Simulation summary

formula, symmetry, system, method, V/N [Å3/atom], expt.
δ-SnAu, P63/mmc, under uniaxial strain of -0.5% in the [0001] direction, DFT-r2SCAN, 22.9, unstrained SnAu (P63/mmc): volume = 22.35 Å³/atom (diffraction)